DFT results

When LaCuSb2 (P4/nmm) is measured, the band gap is 0 eV (a metal, no gap). At the DFT (r2SCAN) level, LaCuSb2 in P4/nmm shows a calculated band gap of 0.00 eV.